Computed values

[r2SCAN] ZnHg₂Cd₂Se₃S₂ in Cm, +2% biaxial strain in the (100) plane, other dimensions held: theoretical smallest direct gap = 0.398 eV
[PET-OMat-S (machine-learned potential)] Co₃MnY₂ in R-3m: bulk modulus = 102 GPa
[r2SCAN] Ga₃PdAgRhY₃ in P-6, +1.5% uniaxial strain along [11-20], other dimensions held: mean distance to the nearest neighbour = 2.771 Å, shortest distance from Pd to its first shell of neighbours = 2.826 Å, longest distance from Pd to its first shell of neighbours = 2.917 Å
[TM] Ta7Mo in I4/mmm, +1.5% biaxial strain in the (001) plane (remark: doubtful): energy relative to the unstrained cell = 5.547 meV/atom
[PBEsol+SOC] CrBaPO₆ in P312: largest spin moment on one atom = 1.063 μB, largest orbital moment on one atom, in size = 0.007 μB
[HSE06] AlGaInTe₄ in P-42₁m, P-4 order with 33% unlike pairs: density of states within about 0.4 eV of the Fermi level = 0.229 states/eV per atom
[PBEsol] NiAuAgIn2 in P3m1, -1% uniaxial strain along [11-20]: volume = 19 Å³ per atom
[PBEsol] tetragonal WPbO₄: volume = 15 Å³ per atom; vs experiment: volume = 14.99 Å³/atom (290 K, diffraction)
[PBEsol] B₆As in R-3m, +1.5% shear strain between [0001] and [11-20] (remark: doubtful): hole mass (harmonic mean over directions) = 0.748 m_e
[LAK] perovskite CsCaH3 in Pm-3m: theoretical band gap = 3.8 eV
[LDA] SnCr₇ in Pm-3: density of states within about 0.2 eV of the Fermi level = 0.960 states/eV per atom, shear modulus (Hill average) = 97.64 GPa, Young's modulus (Hill average) = 253.8 GPa, elastic constant C11 = 396.5 GPa, elastic constant C12 = 118.6 GPa, elastic constant C44 = 76.87 GPa
[HSE06] YLa₂O₂ in I4/mmm (remark: without LO-TO splitting): highest zone-center phonon = 435 cm⁻¹